First-principles data

## Sn2Nb2O7 (C2/m)
GGA-PBEsol results
calculated band gap E_g: 1.44 eV
experiment: Sn2Nb2O7 (pyrochlore, cubic, Fd-3m): band gap = 2.22 eV (powder, UV-vis diffuse reflectance)

## Ag5Lu4Zr (No. 123), [001], [110] shear strain component = +5.4%
r²SCAN results
calculated band gap E_g: 0.00 eV